Simulation summary

Task: estimate the HSE06@PBE result for Cd₂ZnMg₃S₃Se₃ in Cm, no. 8 (ε = +3% along [010], all other strain components zero).
Answer: computed lowest direct bandgap 2.467 eV

Measurements on MgSe (zinc blende, F-43m) find a band gap of 4.05 eV (300 K).
Task: estimate the DFT (PBE) result for rock salt MgSe.
Answer: computed lowest direct bandgap 2.404 eV

Task: estimate the DFT-LDA result for a sheet of Ga4N3Cl3 (+2% uniaxial strain along a shortest lattice vector).
Answer: computed lowest direct bandgap 2.403 eV

In the lab, SnO (P4/nmm) shows a smallest direct gap of 2.27 eV.
Task: estimate the vdW-DF result for alpha-SnO in P4/nmm (remark: doubtful: it relaxed to a cell whose proportions differ from the given one's by over 8%).
Answer: computed lowest direct bandgap 1.742 eV

Task: estimate the HSE06@PBE result for BiLaO₃ in R3c, no. 161 (ε = +2% along [0001], all other strain components zero).
Answer: computed lowest direct bandgap 4.378 eV

Q: What does HSE06@PBE give for ordered Sn₀.₅Si₀.₅C in P3m1, no. 156?
A: The computed lowest direct bandgap is 2.781 eV.

Q: What does hybrid DFT (HSE06) give for PbSrF₄ in P4/mmm, no. 123?
A: The computed lowest direct bandgap is 6.462 eV.

Q: What does PBEsol+U give for Sr2AlNbO6 in P4/mmm (on the lattice of Sr2RuNbO6)?
A: The computed lowest direct bandgap is 2.471 eV.

Task: estimate the DFT (PBE) result for ordered CdS₀.₅Se₀.₅ in P4̄m2, no. 115.
Answer: computed lowest direct bandgap 0.814 eV

Q: What does HSE06@PBE give for Ir₂LiNaO₄ in P2/m, no. 10 (biaxially strained by -2.4% in the (010) plane)?
A: The computed lowest direct bandgap is 3.204 eV.

Q: What does hybrid DFT (HSE06) give for a sheet of SnSSe?
A: The computed lowest direct bandgap is 2.201 eV.

Task: estimate the DFT-LDA result for Sr2PbSnO6 in Fm-3m (remark: doubtful: the gap is so narrow that the bands may be crossed or inverted).
Answer: computed lowest direct bandgap 0.036 eV

Q: What does DFT (PBE) give for AgK₂AsI₆ in Fm3̄m, no. 225 (P = 2 GPa) (remark: doubtful: the gap is so narrow that the bands may be crossed or inverted)?
A: The computed lowest direct bandgap is 1.091 eV.

As measured, LiCl (rock salt, Fm-3m) has a band gap of 9.4 eV (mostly low-temperature values).
Q: What does LDA (VWN) give for LiCl in I4/mmm?
A: The computed lowest direct bandgap is 5.539 eV.

Measurements on Cd0.25Zn0.75O (alloy, P63mc) find a band gap of 2.46 eV (film, near-band-edge luminescence).
Q: What does DFT (PBE) give for ordered Cd₀.₂₅Zn₀.₇₅O in P3m1, no. 156?
A: The computed lowest direct bandgap is 0.216 eV.

Q: What does PBE0@PBE give for tetragonal CsAuCl3 perovskite in I4/mmm?
A: The computed lowest direct bandgap is 1.999 eV.

Experiment gives Mg0.5Zn0.5O (alloy, P63mc) a band gap of 4.5 eV (film).
Task: estimate the DFT (PBE) result for ordered Mg₀.₅Zn₀.₅O in P3m1, no. 156 (biaxially strained by +3% in the (0001) plane).
Answer: computed lowest direct bandgap 1.333 eV

Q: What does GW (G₀W₀@PBE) give for NaLiSiH6 in F-43m (+1% uniaxial strain along [111], other dimensions held)?
A: The computed lowest direct bandgap is 4.199 eV.

Task: estimate the GW (G₀W₀@PBEsol) result for ordered Ga₀.₅Al₀.₅N in P3m1, no. 156 (with the lattice vectors of InAlN₂).
Answer: computed lowest direct bandgap 2.760 eV

Q: What does DFT-LDA give for Ti₂ZrGeO₈ in Cm, no. 8 (+4.5% [100]/[010] shear strain)?
A: The computed lowest direct bandgap is 2.665 eV.

As measured, Li2SnTeO6 (Pnn2) has a band gap of 4.0 eV.
Q: What does revTPSS give for Li2SnTeO6 in R3?
A: The computed lowest direct bandgap is 2.014 eV.

Experimentally, GaCuO2 (Pna21) has an optical gap of 1.47 eV (at an unstated temperature, by diffuse reflectance, on a powder).
Task: estimate the PBE0 result for 2H delafossite GaCuO₂.
Answer: computed lowest direct bandgap 4.265 eV

Task: estimate the HSE06@PBE result for LiInO2 in I41/amd (+2.4% biaxial strain in the (001) plane, other dimensions held).
Answer: computed lowest direct bandgap 3.474 eV

When AlAs (zincblende, F-43m) is measured, the smallest direct gap is 3.14 eV (300 K, transmission).
Q: What does DFT (r2SCAN) give for WZ AlAs?
A: The computed lowest direct bandgap is 2.288 eV.

Q: What does HSE06@PBE give for ordered Ge₁.₅Si₁.₅N₄ in P6̄, no. 174 (-0.5% [0001] uniaxial strain)?
A: The computed lowest direct bandgap is 4.766 eV.

Q: What does DFT-LDA give for Sn₂LuCsO₆ in I4̄2m, no. 121?
A: The computed lowest direct bandgap is 0.830 eV.

Q: What does rev-vdW-DF2 give for CdRb₂F₂Cl₂ in P4/mmm, no. 123?
A: The computed lowest direct bandgap is 3.745 eV.

Q: What does DFT-LDA give for a two-dimensional crystal of GeS?
A: The computed lowest direct bandgap is 0.574 eV.

Measurements on unstrained HfO2 (phase not stated) find a smallest direct gap of 5.9 eV.
Task: estimate the DFT (PBEsol) result for ferroelectric orthorhombic HfO₂ (ε = +2.4% along [100], all other strain components zero).
Answer: computed lowest direct bandgap 4.514 eV

When SiO2 (P42/mnm) is measured, the optical gap is 8.75 eV (single crystal, 290 K, optical absorption threshold).
Q: What does GW (G₀W₀@PBE) give for high tridymite (SiO₂)?
A: The computed lowest direct bandgap is 8.502 eV.

Task: estimate the hybrid DFT (HSE06) result for YScAl2O6 in I-42m.
Answer: computed lowest direct bandgap 4.698 eV

Task: estimate the DFT (PBEsol) result for SiGe3O8 in Immm (+1.5% biaxial strain in the (001) plane).
Answer: computed lowest direct bandgap 1.870 eV